When trigonal ordered Ta1.5Nb1.5VN4 in P3m1, trigonal (-1% uniaxial strain along [11-20]) is calculated with PBEsol, the near-Fermi-level density of states (DOS, window half-width ≈ 0.4 eV) is 0.130 states/eV per atom, the strain energy Es is 1.806 meV atom⁻¹ and the uniaxial stress (+ tensile, − compressive) is -5.608 GPa.
When β-Ta in P42/mnm is calculated with PBE, the near-Fermi-level density of states (DOS, window half-width ≈ 0.4 eV) is 0.883 states/eV per atom.
When hexagonal LiIr6P4 in P-6m2, hexagonal (on the lattice of LiCo6P4) is calculated with LDA, the near-Fermi-level density of states (DOS, window half-width ≈ 0.4 eV) is 0.259 states/eV per atom.
When Fe3Co2Ni7 in P-4m2 (+2.4% biaxial strain in the (001) plane) is calculated with PBEsol, the near-Fermi-level density of states (DOS, window half-width ≈ 0.4 eV) is 0.813 states/eV per atom, the spin polarisation near the Fermi level is -51.84 %, the largest on-site spin moment is 2.782 μ_B, the strain energy Es is 9.120 meV atom⁻¹ and the mean biaxial stress (tension positive) is 5.558 GPa.
We ran PBE on monoclinic NbWTi2O8 in Cm, monoclinic and found that its near-Fermi-level density of states (DOS, window half-width ≈ 0.4 eV) is 0.166 states/eV per atom.
We ran PBE+D3(BJ) on Bi-2212 (Bi2Sr2CaCu2O8) in I4/mmm, tetragonal (at 4.5 GPa) (remark: doubtful) and found that its near-Fermi-level density of states (DOS, window half-width ≈ 0.4 eV) is 0.162 states/eV per atom.
When TiSnS2Se2 in Cm (-2.4% uniaxial strain along [100]) is calculated with PBE (remark: doubtful: the average over energy may be far from the value at the Fermi level itself, and can even change the other way), the near-Fermi-level density of states (DOS, window half-width ≈ 0.4 eV) is 0.265 states/eV per atom.
When CuMnSb in I-4m2 is calculated with PBE, the near-Fermi-level density of states (DOS, window half-width ≈ 0.4 eV) is 0.397 states/eV per atom and the largest on-site spin moment is 3.830 μ_B. Measurements on CuMnSb (F-43m) find an ordered moment of 3.4 μB (for Mn, 10 K, time-of-flight neutron powder diffraction refinement).